Q: What does PET-OMat-S (machine-learned potential) give for GaAlPN (Pmm2, #25)?
A: The G$_{Hill}$ is 65.84 GPa, the isotropic Young's modulus in the Voigt–Reuss–Hill (VRH) scheme is 164.8 GPa, the isotropic Poisson ratio (VRH) is 0.252, the calculated Vickers hardness (empirical relation) is 9.942 GPa, the longitudinal sound velocity v$_{l}$ (polycrystalline) is 7.228 km/s and the isotropic aggregate V$_{S}$ is 4.165 km/s.

Q: What does PBE+U give for RbPtFeF$_{5}$ (Imma, #74)?
A: The maximum spin magnetic moment on a single atom is 3.780 μB.

Q: What does optB86b-vdW give for Cd2OS (P3m1) (+3.6% biaxial strain in the (0001) plane)?
A: The atomic volume is 21 Å³ per atom.

Q: What does PBEsol give for Ga2AlN3 (P63mc)?
A: The atomic volume is 11 Å³ per atom.

Q: What does MACE-MPA-0 (machine-learned potential) give for Ba$_{2}$SmPaO$_{6}$ (Fm$\bar{3}$m, #225) (remark: without LO-TO splitting)?
A: The highest Γ-point phonon frequency is 738 cm-1.

Task: estimate the PBEsol result for WCo$_{2}$Al (Fm$\bar{3}$m, #225).
Answer: calculated band gap 0.0 eV

Task: estimate the PBEsol result for t-ZrO$_{2}$.
Answer: D$_{calc}$ 6.152 g/cm³, mean nearest-neighbour distance 2.074 angstrom, unit-cell parameter a 3.584 angstrom and mean distance d$_{avg}$ of the 4 nearest atoms from the Zr site 2.074 angstrom
Measurements on ZrO2 (P42/nmc) find a density of 6.1 g/cm³ (tetragonal, theoretical density) and a = 3.596, c = 5.177 Å (diffraction).

Q: What does PET-OMat-S (machine-learned potential) give for Nb3AsP2 (Imm2) (-1% uniaxial strain along [100])?
A: The ΔE vs. the undeformed cell is 1.071 meV/atom and the uniaxial stress (tension positive) is -2.023 GPa.